formula, symmetry, system, theory, remark, computed smallest direct gap [eV], experiment
Sc4AlN5, R-3m, -1.2% biaxial strain in the (0001) plane, WC, doubtful: the gap is so narrow that the bands may be crossed or inverted, 1.127, -
2H-GaS, -, -, HSE06@PBE, -, 2.438, smallest direct gap = 3.05 eV
ordered Ga0.5Al0.5N, P3m1, +1.5% biaxial strain parallel to (0001), B3LYP, -, 4.410, -
PtSe2, -, ultrathin sheet, HSE03, -, 2.083, -